{"formula": "HfSeTe", "sg": "P3m1", "xc": "PBE", "density of states within about 0.2 eV of the Fermi level [states/eV per atom]": 0.220, "mean Fermi velocity [10⁵ m/s]": 4.222}
{"formula": "indium(II) sulfide (InS)", "sg": "P63/mmc", "xc": "PBE+D3(BJ)+SOC", "computed smallest direct gap [eV]": 0.755, "experiment": "InS (β, orthorhombic): smallest direct gap 2.58 eV"}
{"formula": "Ba4Zr2SnPbO12", "sg": "I4/mmm", "xc": "MACE-MPA-0 (machine-learned potential)", "transverse speed of sound in a polycrystal [km/s]": 3.314, "elastic Debye temperature [K]": 440.2}
{"formula": "B1 strontium monoxide", "case": "(001) face, d_slab = 7.8 Å", "xc": "PBE", "surface energy [J/m2]": 0.51}
{"formula": "Cu2HfP2", "sg": "P-3m1", "case": "(0001) face, d_slab = 18.3 Å", "xc": "r2SCAN", "work function [eV]": 4.44}
{"formula": "Fe3Ga", "case": "slab cut parallel to the (110) plane, ~8 Å thick", "xc": "PBE", "density of states within about 0.2 eV of the Fermi level [states/eV per atom]": 0.924, "spin polarisation near the Fermi level [%]": -39.74, "largest spin moment on one atom [μB]": 2.511}
{"formula": "titanium(IV) telluride (TiTe2)", "sg": "R3m", "case": "two-dimensional crystal, 4 ML", "xc": "r2SCAN", "computed band gap [eV]": 0.00, "experiment": "bulk TiTe2 (P-3m1): band gap 0 eV (metallic, no gap)"}
{"formula": "TiMoSi2", "sg": "P21/m", "case": "(010) face, d_slab = 4.0 Å", "xc": "LDA", "work function [eV]": 4.54}
{"formula": "In2Ga3AlAs6", "sg": "Cm", "xc": "optB88-vdW", "volume [Å³/atom]": 25.9}
{"formula": "WMoSSe3", "sg": "P3m1", "case": "point defect As_S, 1 in every 4 substituted", "xc": "rev-vdW-DF2", "lattice constant a [Å]": 3.286, "lattice constant c [Å]": 12.74, "mean distance from the doped site to its 3 nearest neighbours [Å]": 2.545, "change in volume per atom [%]": 0.007}
{"formula": "orthorhombic BaBr2", "sg": "Pnma", "case": "(001) surface, 4.9 Å film", "xc": "PBEsol+D3(BJ)", "ionization potential [eV]": 7.32}
{"formula": "NaCd", "sg": "Pmmn", "case": "(010) face, d_slab = 10.5 Å", "xc": "PBEsol", "remark": "doubtful", "density of states within about 0.2 eV of the Fermi level [states/eV per atom]": 0.429}
{"formula": "RuCoRh", "sg": "P3m1", "xc": "PBEsol", "density of states within about 0.4 eV of the Fermi level [states/eV per atom]": 1.294, "spin polarisation near the Fermi level [%]": -9.27, "largest spin moment on one atom [μB]": 1.328}
{"formula": "CdHgTe2", "case": "(11-20) film, about 7 Å thick ({110} on the underlying cubic axes), with S for the outermost Te", "xc": "PBE", "mean distance to the nearest neighbour [Å]": 2.641, "height between the outermost atoms [Å]": 4.279, "distance from a replaced site to the nearest atom of the rest of the film [Å]": 2.584}
{"formula": "HfTiSi4", "sg": "F222", "case": "Zr substituting for Hf, 1 in 6", "xc": "r2SCAN", "density of states within about 0.4 eV of the Fermi level [states/eV per atom]": 0.314}
{"formula": "HfWN2", "sg": "P-6m2", "case": "(11-20) face, d_slab = 5.9 Å", "xc": "r2SCAN", "remark": "doubtful: it includes the strain energy of another functional's geometry", "surface energy [J/m2]": 2.68}
{"formula": "Sn4S5Se3", "sg": "Cm", "xc": "PBEsol", "mean distance from Se to its 3 nearest neighbours [Å]": 2.699}
{"formula": "ThCu2Si2", "sg": "I4/mmm", "case": "(100) face, d_slab = 4.1 Å", "xc": "PBEsol", "surface energy [J/m2]": 1.83}
{"formula": "elemental silicon-I", "case": "(111) face, 12.6 Å thick hydrogen-passivated film", "xc": "PBE", "ionization potential [eV]": 4.79}
{"formula": "ZrPtSi2", "sg": "Pmn21", "xc": "PET-OMAD-S (machine-learned potential)", "formation energy [eV/atom]": -0.81}
{"formula": "In3GaTe2Se2", "sg": "P3m1", "xc": "PBE+D3(BJ)", "lattice constant a [Å]": 4.115, "lattice constant c [Å]": 16.94}
{"formula": "rutile tin(IV) oxide", "sg": "P42/mnm", "case": "point defect H_i (q = 0), 24-atom supercell at +3% equibiaxial strain parallel to (001), O-rich growth conditions", "xc": "MACE-MPA-0 (machine-learned potential)", "formation energy [eV]": 0.01}
{"formula": "Cs4Ba3Na5", "sg": "Amm2", "xc": "LDA", "density [g/cm³]": 2.630, "mean distance to the nearest neighbour [Å]": 3.959, "lattice constant a [Å]": 12.54, "lattice constant b [Å]": 7.879, "lattice constant c [Å]": 13.53, "mean distance from Ba to its 6 nearest neighbours [Å]": 3.960}
{"formula": "Cd4ZnTe5", "sg": "Imm2", "case": "(100) face, d_slab = 6.9 Å", "xc": "PET-MAD-S 1.6 (machine-learned potential)", "surface energy [J/m2]": 0.32}
{"formula": "HfPtSi2", "sg": "Pmn21", "xc": "PET-OMAD-S (machine-learned potential)", "lowest optical phonon at the zone centre (negative if imaginary) [cm⁻¹]": 87.94}
{"formula": "Ta2Se3S2", "sg": "C2/m", "xc": "LDA", "remark": "doubtful: it includes the strain energy of another functional's geometry", "formation energy [eV/atom]": -0.74}
{"formula": "Pb4SnTe5", "sg": "R-3m", "case": "(11-20) face, d_slab = 6.8 Å", "xc": "PET-OMat-S (machine-learned potential)", "surface energy [J/m2]": 0.40}
{"formula": "wurtzite gallium mononitride", "case": "point defect Va_Ga (q = 0), supercell size: 36 atoms", "xc": "PBEsol", "remark": "doubtful", "net spin moment of the cell [μB]": 2.988}
{"formula": "HfO2", "sg": "P21212", "case": "(010) surface, 7.7 Å film", "xc": "PET-MAD-S 1.6 (machine-learned potential)", "surface energy [J/m2]": 2.90}
{"formula": "Ta2NiS5", "sg": "Cmcm", "case": "La substituting for Ta, 25% La", "xc": "PBE+D3(BJ)", "lattice constant a [Å]": 3.462, "lattice constant b [Å]": 11.42, "lattice constant c [Å]": 16.16, "mean distance from the doped site to its 8 nearest neighbours [Å]": 2.975, "change in volume per atom [%]": 5.335}
{"formula": "RuPdGe2", "sg": "P21", "xc": "r2SCAN", "computed band gap [eV]": 0.00}
{"formula": "GaAl3PSbAs2", "sg": "Pm", "xc": "PBEsol", "volume [Å³/atom]": 23.7}